Calculated properties

When SnGe2C in P3m1 is calculated with rev-vdW-DF2, the cell volume per atom is 19.1 Å3/atom.

We ran DFT (PBEsol) on Ni3CoSi8 in Pm-3m ((001) plane strained biaxially by +1.5%) and found that its cell volume per atom is 13.0 Å3/atom.

We ran WC on LuLaO3 in P3m1 and found that its harmonic mean of the directional hole effective masses is 1.153 mₑ.

When WSeS in P-6m2 is calculated with PBE+D3(BJ), the minimum optical phonon frequency ω_min at the Γ point (imaginary modes negative) is 19.32 cm⁻¹.

When WTa3Se2Te6 in P3m1 is calculated with rev-vdW-DF2, the cell volume per atom is 25.3 Å3/atom.

When an atomically thin sheet of Mo3Se2S4 is calculated with DFT (PBE), the electron affinity χ is 4.10 eV.

When TiMn2Ca3O8 in P1 is calculated with PBE+U, the maximum local spin moment is 3.880 μB.

When Tl4C2TeSe in R3m is calculated with DFT (PBEsol), the mass density is 8.581 g/cc, the mean nearest-neighbour distance is 2.410 angstrom, the lattice parameter a is 4.036 angstrom, the unit-cell edge length c is 86.28 angstrom and the first-shell ⟨d⟩ at the Tl site is 2.327 angstrom.

We ran DFT-LDA on CoFeB2 in Amm2 (+2% [100] uniaxial strain, lateral dimensions fixed) and found that its DOS within ~0.2 eV of EF is 0.701 states/eV per atom, its average band velocity magnitude at EF is 1.921 10⁵ m/s, its spin polarization around the Fermi energy is -35.56 % and its maximum local spin moment is 0.837 μB.

When GaInSe2 in P-6m2 is calculated with PBE+D3(BJ), the cell volume per atom is 26.9 Å3/atom.

When PrN in Fm-3m ((001) plane strained biaxially by -0.5%) is calculated with SevenNet-0 (machine-learned potential), the E(ε) − E(0) is 0.685 meV per atom and the average in-plane stress (tensile positive) is -1.249 GPa.

When rhombohedral FeLaO3 (FM ordering) is calculated with DFT (PBE), the cell volume per atom is 11.9 Å3/atom. Experiment gives FeLaO3 (Pnma) a volume of 12.11 Å³/atom (diffraction).